{"formula": "LuCd4O(BO3)3", "sg": "Cm, No. 8", "case": "geometry optimized with r2SCAN", "xc": "G0W0@r2SCAN", "theoretical band-gap energy [eV]": 4.27}
{"formula": "FeGe(OH)6", "sg": "P1, No. 1", "xc": "DFT-LDA", "theoretical band-gap energy [eV]": 0.00}
{"formula": "forsterite (Mg2SiO4)", "observed": "band gap = 8.7 eV (forsterite, 300 K, normal-incidence specular reflectance)", "xc": "vdW-DF-cx", "theoretical band-gap energy [eV]": 4.81}
{"formula": "Ba3Bi2TeO9", "sg": "P-3c1, No. 165", "xc": "HSE", "theoretical band-gap energy [eV]": 3.14}
{"formula": "Bi2CdS4", "sg": "C2/m, No. 12", "case": "cell and ions relaxed in r2SCAN+rVV10", "xc": "QSGW", "theoretical band-gap energy [eV]": 2.23}
{"formula": "ErCl3", "sg": "C2/m, No. 12", "xc": "HSE06+D3", "remark": "4f levels left out", "theoretical band-gap energy [eV]": 6.00}
{"formula": "Y2Mo4O15", "sg": "P21/c, No. 14", "case": "geometry optimized with r2SCAN", "observed": "optical gap = 3.5 eV (roughly, from a Tauc plot for an indirect gap, at an unstated temperature, by diffuse reflectance, on a powder)", "xc": "HSE06 with spin-orbit coupling", "theoretical band-gap energy [eV]": 4.80}
{"formula": "rock-salt LaP", "sg": "Fm-3m", "xc": "optB86b-vdW", "theoretical band-gap energy [eV]": 0.00}
{"formula": "marcasite-type RuP2", "observed": "band gap = 1.0 eV (powder, 300 K, handbook value)", "xc": "GGA-PBEsol", "theoretical band-gap energy [eV]": 0.46}
{"formula": "K3Ta2AsS11", "sg": "Cc, No. 9", "observed": "optical gap = 2.21 eV (powder, electronic absorption spectroscopy)", "xc": "HSE06+D3", "theoretical band-gap energy [eV]": 2.74}
{"formula": "PbSiO3", "sg": "P2/c", "xc": "HSE", "theoretical band-gap energy [eV]": 4.30}
{"formula": "VOCl", "sg": "Pmmn", "case": "on the r2SCAN+U+rVV10 structure", "observed": "optical gap = 2.1 eV (roughly, at an unstated temperature, by optical absorption, on thin flakes)", "xc": "r2SCAN0", "theoretical band-gap energy [eV]": 4.39}